Q: What does DFT-PBEsol give for MnCoBi3Sb [Pm]?
A: The calculated bandgap is 0.00 eV.

Q: What does PW91 give for CaNi2Si [P63/mmc]?
A: The DOS near EF (about ±0.4 eV) is 0.544 states/eV per atom.

Q: What does GLLB-SC give for 2H-gallium(III) phosphide (11-20) (film 3.9 angstroms in thickness)?
A: The calculated bandgap is 3.47 eV.
As measured, GaP (P63mc) has a band gap of 2.19 eV (nanostructure, film, 10 K, photoluminescence excitation).

Task: estimate the DFT-HSE06 result for a (10-10) slab of silver hydrogen fluoride (AgHF2) [R-3m] (film 8.9 angstroms in thickness).
Answer: ionisation energy 7.66 eV

Task: estimate the DFT-PBEsol result for ordered W0.25Mo0.75C [Imm2].
Answer: lowest ω_opt(Γ) (< 0 if imaginary) 198.4 cm-1

Q: What does DFT-PBEsol give for a neutral V_Ta center in Ta4N5 [I4/m] (supercell size: 36 atoms)?
A: The DOS near EF (about ±0.4 eV) is 0.190 states/eV per atom.

Q: What does DFT-PBEsol give for a film, in (110) orientation, of cadmium(II) telluride (CdTe) (film thickness ~14 Å)?
A: The calculated bandgap is 1.22 eV.

Task: estimate the DFT-PBEsol result for a neutral Se_Si center in Sr5Si2Se [P4/mmm] (supercell size: 32 atoms).
Answer: DOS near EF (about ±0.4 eV) 0.541 states/eV per atom